First-principles data

1. NaAu (Pm-3m): PET-OMat-S (machine-learned potential) ΔE<sub>mix</sub> vs. Im-3m Au and Im-3m Na -265.8 meV/atom
2. YInB2N4 (Cm), (010) surface, 4.3 Å film: PBEsol IP 4.04 eV
3. ordered In<sub>0.4</sub>Al<sub>0.6</sub>P<sub>0.4</sub>As<sub>0.6</sub> (Cm), neutral aluminum vacancy defect (next to 1 As and 3 P), 30-atom simulation cell, with respect to the elemental phases: PET-OMat-S (machine-learned potential) E<sub>f</sub> 4.33 eV
4. AlGa<sub>3</sub>In<sub>2</sub>N<sub>6</sub> (P3m1), germanium replacing nitrogen (site 5 of 6), 4.17% Ge substitution: HSEsol (remark: doubtful) net spin magnetisation per cell 0.318 μ_B, max. atomic spin moment m<sub>s</sub> 0.027 μ_B
5. half-Heusler SnAuSc (F-43m): SevenNet-l3i5 (machine-learned potential) cell volume per atom 23.1 A^3/atom; vs experimental value: volume 22.04 Å³/atom (diffraction)
6. Al3PAsSb (Cm): HSE06@PBE computed direct band gap 1.482 eV
7. HfGe<sub>2</sub>SiO<sub>8</sub> (Pmmm): MACE-MPA-0 (machine-learned potential) E<sub>form</sub> -2.39 eV atom⁻¹
8. monoclinic InSe: LDA m<sub>h</sub>* (harmonic average over directions) 0.208 m0; vs experimental value: InSe (3-layer polytype, R3m): hole mass 0.73 m_e (in the basal plane, photoluminescence of acceptor levels)
9. gamma-Y<sub>2</sub>Si<sub>2</sub>O<sub>7</sub>(010) surface, d<sub>slab</sub> = 16.2 Å: PBEsol CBM depth below vacuum 2.30 eV
10. SnSi<sub>3</sub>CGe<sub>3</sub>(010) surface (Cm), d<sub>slab</sub> = 7.6 Å: PET-OMat-S (machine-learned potential) surface energy 0.74 J/m²
11. TiGeO<sub>4</sub>(010) surface (Cmmm), d<sub>slab</sub> = 9.8 Å: HSEsol CBM depth below vacuum 6.35 eV
12. SnSi<sub>5</sub>C<sub>6</sub> (P3m1), neutral carbon vacancy defect (site 4 of 6), calculated in a cell of 48 atoms: BLYP computed occupied-unoccupied gap 0.180 eV
13. EuS (Fm-3m), (110) surface, 12.1 Å film: r²SCAN computed band-gap energy 0.00 eV; vs experimental value: bulk EuS (Fm-3m): band gap 1.65 eV (bulk)
14. In2Al2P3As (Cmm2): MACE-MPA-0 (machine-learned potential) cell volume per atom 24.1 A^3/atom
15. GeSi<sub>5</sub>(100) surface (Imm2), hydrogen-terminated film, 7.8 Å thick: PET-OMAD-S (machine-learned potential) surface energy referenced to the bulk and molecular H<sub>2</sub> 0.168 J/m²
16. ordered Mg<sub>0.5</sub>Cd<sub>0.25</sub>Zn<sub>0.25</sub>O(11-20) surface (P3m1), d<sub>slab</sub> = 6.6 Å: LDA mean nearest-neighbour distance 1.918 angstrom, geometric slab thickness excluding atomic radii 5.521 angstrom, shortest interatomic contact 1.835 angstrom
17. Ta<sub>2</sub>ZrC<sub>3</sub> (Pmmm), neutral carbon vacancy defect (site 1 of 4), calculated in a cell of 24 atoms: PBE mean density of states in a window of roughly ±0.4 eV centred on E<sub>F</sub> 0.279 states/eV per atom
18. SnCdSb<sub>2</sub>(11-20) surface (R3m), d<sub>slab</sub> = 9.4 Å: PBE CBM depth below vacuum 4.43 eV
19. CuPt-ordered In2SbAs (R3m), (11-20) surface, 6.7 Å film: HSE06 IP 5.07 eV
20. ZrTiO4 (I41/a), neutral O interstitial, 24-atom cell: PBEsol largest atomic shift in the host crystal 0.486 angstrom
21. 4H-ZnS (P63mc), (11-20) surface, 3.8 Å film: HSE06@PBE computed band-gap energy 4.12 eV; vs experimental value: bulk ZnS (4H, P63mc): band gap 3.85 eV
22. ordered Mg<sub>0.25</sub>Zn<sub>0.75</sub>GeO<sub>3</sub> (C2): PBE effective mass of electrons 0.31 m0
23. Cd4SSe3 (Cm), (010) surface, 4.3 Å film: PBEsol computed direct band gap 2.206 eV
24. LaPd2As2 (I4/mmm): optB88-vdW mean density of states in a window of roughly ±0.4 eV centred on E<sub>F</sub> 0.353 states/eV per atom